{"compound": "BaMnC2O6", "space_group": "R-3c", "method": "PBE+U", "magnetization M [Bohr magnetons per atom]": 0.50}
{"compound": "SiGe", "space_group": "Pmma", "system": "-2.4% biaxial strain in the (100) plane", "method": "PBE", "a-axis lattice constant [Å]": 4.013, "b [Å]": 3.879, "length of lattice vector c [Å]": 5.471, "mass per unit volume [g/cm³]": 3.927, "mean NN distance [Å]": 2.383, "smallest first-neighbour distance of germanium [Å]": 2.389}
{"compound": "ordered AgAl0.5Ga0.5Se2", "space_group": "#121", "method": "SevenNet-l3i5 (machine-learned potential)", "total energy with respect to the I-4-ordered phase [meV per atom]": 25.73}
{"compound": "ordered Ge0.75Sn0.25", "space_group": "#115", "system": "-2.4% uniaxial strain along [110]", "method": "PET-OMAD-S (machine-learned potential)", "total energy per atom referenced to zero strain [meV per atom]": 2.446, "uniaxial tensile stress (negative in compression) [GPa]": -1.229}
{"compound": "zinc-blende magnesium oxide", "method": "PBEsol", "mass per unit volume [g/cm³]": 2.794, "mean NN distance [Å]": 1.981, "a-axis lattice constant [Å]": 4.576, "shortest Mg–X distance (X any atom) [Å]": 1.981, "measured": "MgO (Fm-3m): density = 3.58 g/cm³ (Irtran 5)"}
{"compound": "ordered AlP0.5Sb0.5", "space_group": "#160", "system": "-1.6% biaxial strain in the (0001) plane", "method": "PBE", "remark": "without LO-TO splitting", "highest phonon wavenumber at q = 0 (without LO–TO splitting) [1/cm]": 409}
{"compound": "Zr2PbBaO6", "space_group": "#25", "system": "+3% biaxial strain in the (001) plane", "method": "r2SCAN", "remark": "doubtful", "electron effective mass [m0]": 0.80}
{"compound": "gallium(II) sulfide", "system": "2D sheet, -1.5% uniaxial strain in its plane, at right angles to a shortest lattice vector", "method": "HSE06@PBE", "EA [eV]": 3.53}
{"compound": "NbSi5C6", "space_group": "P3m1", "method": "PET-OMat-S (machine-learned potential)", "G_Hill [GPa]": 115.1, "Young's modulus (Voigt–Reuss–Hill average) [GPa]": 289.5, "elastic constant C11 [GPa]": 410.7, "elastic constant C12 [GPa]": 96.23, "elastic constant C13 [GPa]": 81.07, "elastic constant C33 [GPa]": 456.7}
{"compound": "CdPt2", "space_group": "Fd-3m", "method": "revPBE", "remark": "doubtful", "DOS within ~0.2 eV of E_F [states/eV per atom]": 0.758}
{"compound": "SnBaO2S", "space_group": "#123", "method": "PBEsol", "E_form [eV per atom]": -1.69}
{"compound": "niobium nitride", "space_group": "#186", "method": "PBE", "DOS within ~0.2 eV of E_F [states/eV per atom]": 0.296, "average Fermi velocity [10⁵ m/s]": 3.188}
{"compound": "Pd2CeSi2", "space_group": "#139", "system": "-0.8% biaxial strain in the (001) plane", "method": "PET-OMat-S (machine-learned potential)", "total energy per atom referenced to zero strain [meV per atom]": 0.892, "mean biaxial stress (tension positive) [GPa]": -1.042}
{"compound": "silica", "space_group": "#227", "method": "PBEsol", "low-frequency dielectric constant": 3.8, "measured": "SiO2 (phase not stated): static permittivity = 3.9"}
{"compound": "hexagonal WO3", "space_group": "P6/mmm", "method": "PBE", "a-axis lattice constant [Å]": 7.456, "length of lattice vector c [Å]": 3.834, "mass per unit volume [g/cm³]": 6.257, "mean NN distance [Å]": 1.919, "shortest W–X distance (X any atom) [Å]": 1.917, "measured": "a = 7.298, c = 3.899 Å (powder, diffraction); WO3 (P21/c): density = 7.16 g/cm³"}
{"compound": "luzonite AlGa3As4", "space_group": "P-43m", "method": "GFN1-xTB (tight binding)", "volume per atom [Å3/atom]": 23.4}
{"compound": "ordered PbZr0.5Ti0.5O3", "space_group": "#107", "system": "+1.5% biaxial strain in the (001) plane, other dimensions held", "method": "PBEsol", "mean NN distance [Å]": 2.061, "smallest first-neighbour distance of zirconium [Å]": 1.947, "largest Zr–ligand distance in the first coordination shell [Å]": 2.348}
{"compound": "face-centered cubic iridium", "method": "PBE", "mass per unit volume [g/cm³]": 21.98, "mean NN distance [Å]": 2.738, "a-axis lattice constant [Å]": 3.873, "average distance from the Ir site to its 12 nearest neighbors [Å]": 2.738, "measured": "density = 22420 kg/m³ (fcc, 290 K), a = 3.839 Å (fcc, 293 K)"}
{"compound": "palladium monogermanide", "space_group": "#119", "method": "r2SCAN", "DOS within ~0.2 eV of E_F [states/eV per atom]": 0.497}
{"compound": "SnSb2Te4", "system": "2D sheet", "method": "revPBE", "VBM depth below vacuum [eV]": 4.70}
{"compound": "tin telluride", "system": "2D sheet, -0.75% uniaxial strain in its plane, at right angles to a shortest lattice vector", "method": "RPBE", "remark": "doubtful: the k-points may have missed a band edge, or a crossing of bands", "EA [eV]": 3.15}
{"compound": "Ga2Ni15Tm2", "space_group": "#166", "method": "PBE", "a-axis lattice constant [Å]": 8.269, "length of lattice vector c [Å]": 12.20}
{"compound": "MoReTe4", "system": "2D sheet", "method": "rev-vdW-DF2", "E_form [eV per atom]": 0.07}
{"compound": "rutile titanium dioxide", "system": "+1% uniaxial strain along [001]", "method": "GFN1-xTB (tight binding)", "calculated bandgap energy [eV]": 1.47, "measured": "unstrained TiO2 (rutile, P42/mnm): band gap = 3.0 eV (direct)"}
{"compound": "Fe2BiAlO6", "space_group": "#146", "method": "CHGNet 0.3.0 (machine-learned potential)", "volume per atom [Å3/atom]": 11.4}
{"compound": "ZnMn", "space_group": "#221", "system": "+1% biaxial strain in the (110) plane", "method": "PBEsol", "remark": "doubtful", "spin polarisation of the electronic states near the Fermi level [%]": -42.11}
{"compound": "zinc-blende cadmium telluride", "space_group": "#216", "system": "-1.2% biaxial strain in the (001) plane", "method": "PBE+D3(BJ)", "total energy per atom referenced to zero strain [meV per atom]": 1.232, "mean biaxial stress (tension positive) [GPa]": -0.471}
{"compound": "vanadium dioxide", "space_group": "#139", "system": "no spin", "method": "HSE06", "calculated bandgap energy [eV]": 0.00, "measured": "VO2 (phase not stated): band gap = 0.61 eV (semiconducting phase, from analysis of transport data, electrical measurements)"}
{"compound": "CdZnS2", "space_group": "P3m1", "system": "+1.2% biaxial strain in the (10-10) plane", "method": "PET-OMat-S (machine-learned potential)", "volume per atom [Å3/atom]": 23.4}
{"compound": "ReSTe", "space_group": "#187", "system": "at 2 GPa", "method": "PBE+D3(BJ)", "DOS within ~0.2 eV of E_F [states/eV per atom]": 0.848}
{"compound": "SnSiO4", "space_group": "C2", "system": "-1.5% biaxial strain in the (100) plane", "method": "PBE", "largest Si–ligand distance in the first coordination shell [Å]": 1.643, "out-of-plane strain normal to (100) [%]": 0.409}
{"compound": "scandium tantalate", "space_group": "#7", "system": "at 12 GPa", "method": "GW (G0W0 from PBEsol)", "calculated minimum direct band gap [eV]": 5.183}